V2BiTaO10 [Amm2] was studied in r2SCAN meta-GGA (remark: doubtful), where its harmonic mean of the directional hole effective masses equals 1.836 m₀. MgSc2C [R-3m] (on the lattice of MgSc2O) was studied in HSE06 hybrid DFT, where its density of states within about 0.2 eV of the Fermi energy equals 0.444 states/eV per atom and its mean magnitude of the group velocity on the Fermi surface equals 2.887 10⁵ m/s. Within DFT (PBEsol), barium metatantalate [C2/m] is found to have a total (electronic + ionic) dielectric constant of 14. In experiments on BaTa2O6 (phase not stated), the static permittivity is 22 (film). Within rVV10, SnGeTi2O6 [Pm] (remark: doubtful: the cell and its end members may not have kept one structure) is found to have a ΔH_mix relative to SnTiO3 (P21/m) and GeTiO3 (P21/m) of 6.079 meV atom⁻¹. InLu2YMg2 [P3m1] was studied in DFT (PBEsol), where its formation energy equals -0.2 eV/atom. Ag3C3N3TeS2 [Cm] was studied in r2SCAN meta-GGA, where its harmonic mean of the directional hole effective masses equals 0.651 m₀, its frequency of the highest optical mode at Γ in the computed cell equals 2202 cm-1 and its ΔH_mix relative to AgCNS (R3m) and AgCNTe (R3m) equals 2.433 meV atom⁻¹. Within r2SCAN meta-GGA, PbB2ZrS3O3 [P1] is found to have an average S nearest-neighbor distance of 1.847 Å. InHg2AgSeS3 [Cm] was studied in r2SCAN meta-GGA, where its calculated band-gap energy equals 0.2 eV. TiSi3O8 [P-4] (on the lattice of GeSi3O8) was studied in HSE06 hybrid DFT, where its average nearest-neighbour interatomic distance equals 1.627 Å and its average distance from the Ti site to its 4 nearest neighbors equals 1.783 Å. Within DD-r²SCANH, AsSe2 [P21] is found to have a calculated band-gap energy of 1.3 eV. CuNa2AsS4 [I-42m] (on the lattice of Na2CuSbS4) was studied in HSE06 hybrid DFT, where its calculated band-gap energy equals 2.0 eV. Within MACE-MPA-0 (machine-learned potential), Au5Ta [Cmmm] (remark: doubtful: it relaxed to a cell whose proportions differ from the given one's by over 8%; without LO-TO splitting) is found to have a top zone-centre optical mode of 129 cm-1. Within mBEEF, zirconium orthogermanate [Cmmm] (-2.25% biaxial strain in the (010) plane) is found to have an E(ε) − E(0) of 29.03 meV atom⁻¹ and a direction-averaged in-plane stress σip (positive for tension) of -16.44 GPa. Within MACE-MPA-0 (machine-learned potential), Cu6PtCo5 [P-62m] is found to have a volume of 12 Å³/atom. Ga2Ni3Mn [P-3m1] (-1.5% biaxial strain in the (0001) plane) was studied in HSEsol, where its density of states within about 0.2 eV of the Fermi energy equals 0.399 states/eV per atom, its electron spin polarization in an energy window around EF equals -28.14 %, its highest spin magnetic moment among all atomic sites equals 4.096 Bohr magnetons, its E(ε) − E(0) equals 5.110 meV atom⁻¹ and its direction-averaged in-plane stress σip (positive for tension) equals -4.641 GPa. cobaltic fluoride [R-3c] was studied in WC, where its density of states within about 0.4 eV of the Fermi energy equals 0.971 states/eV per atom, its electron spin polarization in an energy window around EF equals -55.14 % and its highest spin magnetic moment among all atomic sites equals 2.321 Bohr magnetons. Measurements on it find an ordered moment of 4.4 μB (for Co, 4.2 K). Within DFT (PBEsol), CaCrO4 [I41/amd] (at 10 GPa) is found to have a volume of 12 Å³/atom. In the lab, CaCrO4 (I41/amd) at ambient pressure shows a volume of 13.89 Å³/atom (diffraction). NaLiCa2AsP [Pm] (2 + 2 superlattice) was studied in r2SCAN meta-GGA, where its formation energy equals -1.1 eV/atom. SnGaKSeS3 [P1] was studied in DFT (PBEsol), where its total (electronic + ionic) dielectric constant equals 8. Within DFT (PBEsol), ZrNi2Sn [P63/mmc] (on the lattice of ZrNi2Al) is found to have an electron-phonon resistivity at 300 K of 26 μΩ cm. Within DFT (PBEsol), Zr3CuN4 [I4/mmm] (remark: without LO-TO splitting) is found to have a top zone-centre optical mode of 505 cm-1. CaSrSb4 [P-1] (-1% biaxial strain in the (001) plane) was studied in DFT (PBEsol), where its wavenumber of the lowest-lying optical phonon at the Brillouin zone centre (negative if imaginary) equals 41.01 cm-1. Within DFT (PBEsol), GaLi2O2F [P-3m1] is found to have a volume of 9 Å³/atom. Tl2CdPbBr6 [R3] (on the lattice of Tl2SrPbBr6) was studied in BLYP, where its calculated band-gap energy equals 2.1 eV. Within HSE06 hybrid DFT, BaAg2SnS4 [I222] (-1.2% uniaxial strain along [010]) (remark: without LO-TO splitting) is found to have a top zone-centre optical mode of 356 cm-1. Within r2SCAN meta-GGA, Mn4S3Te [Cm] (on the lattice of Cd4S3Te) is found to have a highest spin magnetic moment among all atomic sites of 4.647 Bohr magnetons. Sn3SSe3Te2 [P3m1] (on the lattice of Pt3SSe3Te2) was studied in HSE06+D3(BJ) (remark: doubtful: it relaxed to a cell whose proportions differ from the given one's by over 8%), where its calculated band-gap energy equals 0.0 eV. GaSc2AlN4 [Pmmm] was studied in HSE06 hybrid DFT, where its electron effective mass m* equals 0.28 m₀. Nb2MoCN2 [I4/mmm] was studied in r2SCAN meta-GGA, where its density of states within about 0.2 eV of the Fermi energy equals 0.514 states/eV per atom, its ħω_p (directional average) equals 7.622 eV, its bare in-plane plasma frequency ωp,ab equals 8.664 eV, its ωp ∥ c equals 4.918 eV, its orientation-averaged ρλ product equals 5.933 10⁻¹⁶ Ω m² and its bulk resistivity × MFP, basal plane equals 4.808 10⁻¹⁶ Ω m². Within DFT (PBEsol), ZrPtAg2 [Cmcm] is found to have a density of states within about 0.2 eV of the Fermi energy of 0.547 states/eV per atom, a Voigt–Reuss–Hill shear modulus of 37.49 GPa, a VRH-averaged elastic modulus E of 103.2 GPa, a Poisson's ratio (Voigt–Reuss–Hill average) of 0.376, a polycrystalline P-wave velocity of 3.970 km s⁻¹ and an aggregate shear-wave velocity VS of 1.771 km s⁻¹. GaMn2Ti [Fm-3m] (-1.2% biaxial strain in the (001) plane) was studied in MGGAC (remark: doubtful), where its density of states within about 0.2 eV of the Fermi energy equals 0.686 states/eV per atom, its mean magnitude of the group velocity on the Fermi surface equals 4.257 10⁵ m/s, its electron spin polarization in an energy window around EF equals -29.95 % and its highest spin magnetic moment among all atomic sites equals 3.351 Bohr magnetons. Cd3HgSSeTe2 [Cm] was studied in Stillinger-Weber (force field), where its volume equals 30 Å³/atom.